DFT results

Crystal  Space group  Functional  Result  experimental value
LuBr2Cl  C2/m  r2SCAN+rVV10  E_above_hull 4 meV per atom; atomization energy per atom 4.46 eV atom⁻¹; density 4.87 g cm⁻³  -
Ac2Ti2O5S2  I4/mmm  r²SCAN  electron effective mass in the ab plane 0.64 m_0  -
barium gold silicide (BaAu2Si)  Pm  r²SCAN  number of 5p electrons per barium atom in filled states 6.0; centroid of the occupied Ba 5p PDOS (EF = 0) -14.14 eV; number of 5d electrons per gold atom in filled states 9.7; centroid of the occupied Au 5d PDOS (EF = 0) -5.01 eV; number of 3p electrons per silicon atom in filled states 3.6; centroid of the occupied Si 3p PDOS (EF = 0) -2.87 eV  -
SrCF  C2/m  r²SCAN  DOS effective mass md* of the conduction band 1.7 m_0; effective density of states for electrons at T = 300 K 5.6e+19 cm⁻³; energy offset of the second conduction band from the first 1.98 eV; hole effective mass 15 m_0; hole DOS effective mass 13 m_0; NV (300 K) 1.2e+21 cm⁻³  -
HgC3NH4Cl2  P-1  r2SCAN+rVV10  volume per atom 13.5 Å³/atom  volume 13.95 Å³/atom (100 K, diffraction)
V2Zn2Ga  Cmcm  r²SCAN  largest spin magnetic moment in an atom-centered sphere 1.24 Bohr magnetons  -
barium holmium protactinium antimonide (Ba2HoPaSb4)  P2/m  r2SCAN+rVV10  energy offset between the first and second valence bands 0.03 eV  -
tin sulfide (SnS)  P-1  r2SCAN+rVV10  shear modulus G 18.6 GPa; E-modulus 43.1 GPa; Poisson's coefficient ν 0.16; density 5.05 g cm⁻³; incompressibility K 20.2 GPa; elastic anisotropy (universal index) 0.65  SnS (Pnma): shear modulus 23.1 GPa (at room temperature, from the speeds of sound, on a sintered polycrystal), Young's modulus 39.6 GPa (ultrasonic pulse echo), Poisson's ratio 0.251 (polycrystal, 97% dense, ultrasonic longitudinal and transverse speeds), bulk modulus 36.6 GPa (synchrotron powder XRD under pressure); SnS (orthorhombic, Pnma): density 5.2 g/cm³